Calculated properties

Calculations on In4P2AsSb (space group I-42m, no. 121) with DFT-r2SCAN yield a volume of 28.6 Å³/atom.

Calculations on a free-standing 2D crystal of W2ReS6 with BLYP yield an energy of formation of -0.66 eV/atom.

Calculations on Ge5Se4Te (space group C2/m, no. 12) (under 0.5 GPa pressure) with CHGNet 0.3.0 (machine-learned potential) (remark: doubtful: it relaxed to a cell whose proportions differ from the given one's by over 8%) yield a volume of 24.5 Å³/atom.

Calculations on PbSrHf2O6 (space group P4/mmm, no. 123) with DFT-PBEsol yield a lowest optical phonon at the zone centre (negative if imaginary) of -90.68 cm⁻¹.

With DFT (LDA), we obtain for IrPt3Si4 (space group Pm) (+1.2% biaxial strain in the (010) plane) a density of states within about 0.2 eV of the Fermi level of 0.246 states/eV per atom.

Calculations on L10 AuAg (space group P4/mmm) with DFT-r2SCAN yield a calculated band gap of 0.00 eV.

As measured, CoAl (Pm-3m) has a bulk modulus of 162 GPa (CsCl type). Calculations on β-cobalt aluminide with PET-OMat-S (machine-learned potential) yield a bulk modulus of 176 GPa.

Calculations on Cd2STe (space group P3m1, no. 156) (+1.5% isotropic strain within the (0001) plane) with DFT-PBEsol yield a lattice constant a of 4.403 Å, a lattice constant c of 7.033 Å, a density of 5.407 g/cm³, a mean distance to the nearest neighbour of 2.604 Å, a shortest distance from Cd to its first shell of neighbours of 2.520 Å and a longest distance from Cd to its first shell of neighbours of 2.809 Å.

Calculations on InYAl2N4 (space group Cm, no. 8) with vdW-DF2 (remark: doubtful) yield a hole mass (harmonic mean over directions) of 1.320 m_e.

With DFT-PBEsol, we obtain for half-Heusler VNiSb a net moment of 0.66 μB/atom.

With PET-OMat-S (machine-learned potential), we obtain for Li2CoCl4 (space group Cmmm) (+1.6% uniaxial strain along [100]) (remark: without LO-TO splitting) a top optical phonon of 322 cm-1.

Calculations on LiMnInF6 (space group P321) with PBE+U yield an energy of formation of -2.96 eV/atom.

With PBEsol+D3(BJ), we obtain for Cd4HgSe5 (space group I-4m2, no. 119) (remark: without LO-TO splitting) a top optical phonon of 211 cm-1.

Calculations on CoFe (space group R-3m, no. 166) with PW91 (remark: doubtful: it includes the strain energy of another functional's geometry) yield an energy relative to the C2/m structure of 86.48 meV/atom.

With DFT-r2SCAN, we obtain for AlYIn2O6 (space group P3m1, no. 156) (under 9 GPa pressure) (remark: doubtful) a hole mass (harmonic mean over directions) of 6.781 m_e.

With DFT (LDA), we obtain for Si8CGe7 (space group Amm2, no. 38) a density of states within about 0.4 eV of the Fermi level of 0.068 states/eV per atom.

Calculations on Ga2S2Te (space group I41md, no. 109) (-1.2% isotropic strain within the (001) plane) with DFT-PBEsol yield a volume of 25.0 Å³/atom.

With PBE+U, we obtain for LiMgCr3O7 (space group P21/m) a lattice constant a of 7.546 Å, a lattice constant b of 3.832 Å, a lattice constant c of 9.132 Å and a β of the conventional cell of 99.20 °.

With MACE-MPA-0 (machine-learned potential), we obtain for Zn2LaSbO6 (space group R-3, no. 148) (remark: without LO-TO splitting) a top optical phonon of 638 cm-1.

Calculations on InGa2AlSb4 (space group Pmm2, no. 25) (under 4 GPa pressure) with DFT-r2SCAN (remark: without LO-TO splitting) yield a top optical phonon of 348 cm-1.

With DFT-PBE, we obtain for a free-standing 2D crystal of SnBiSbTe4 (uniaxial ΔL/L0 = +3% along the in-plane direction orthogonal to a shortest lattice vector) a mean distance to the nearest neighbour of 3.108 Å, a height between the outermost atoms of 11.10 Å, a shortest distance from Bi to its first shell of neighbours of 3.078 Å, a longest distance from Bi to its first shell of neighbours of 3.307 Å and a transverse strain in the plane of -0.644 %.

Experimentally, ScN (Fm-3m) has a volume of 11.39 Å³/atom (diffraction). With PW91, we obtain for B1 scandium nitride a volume of 11.4 Å³/atom.

With DFT-PBEsol, we obtain for ZrWSiN (space group R3m) a density of states within about 0.2 eV of the Fermi level of 0.613 states/eV per atom and a mean Fermi velocity of 3.549 10⁵ m/s.

With DFT-PBEsol, we obtain for Zn4TeSe3 (space group P-43m) a volume of 23.8 Å³/atom.

With PET-OMat-S (machine-learned potential), we obtain for MnFeCo6 (space group P4/mmm, no. 123) a bulk modulus of 92 GPa.

Calculations on W5Ge3 (space group P63/mcm) (-0.5% biaxial strain in the (10-10) plane) with DFT-r2SCAN yield a density of states within about 0.4 eV of the Fermi level of 0.653 states/eV per atom.

In experiments on CaNb2O6 (Pbcn), the volume is 12.41 Å³/atom (diffraction). With PET-OMAD-S (machine-learned potential), we obtain for calcium metaniobate (space group P42/mnm, no. 136) a volume of 12.5 Å³/atom.

Calculations on MgZnO2 (space group R-3m, no. 166) with DFT-r2SCAN yield a volume of 9.5 Å³/atom.

With DFT-PBE, we obtain for LiGaIr4O8 (space group F-43m, no. 216) a density of 9.852 g/cm³, a mean distance to the nearest neighbour of 2.032 Å, a lattice constant a of 8.691 Å and a mean distance from the Ga site to its 4 nearest neighbours of 1.997 Å.

Calculations on fluorite-type CoSi2 (space group Fm-3m) (+3% uniaxial strain along [111], other dimensions held) with GFN1-xTB (tight binding) yield a lowest optical phonon at the zone centre (negative if imaginary) of 272.9 cm⁻¹.

With optB88-vdW, we obtain for 2H-tungsten diselenide (under 3 GPa pressure) a lowest optical phonon at the zone centre (negative if imaginary) of 32.23 cm⁻¹.

With DFT (LDA), we obtain for Hf3Nb2N5 (space group R-3m) (at 12 GPa) a density of states within about 0.2 eV of the Fermi level of 0.312 states/eV per atom.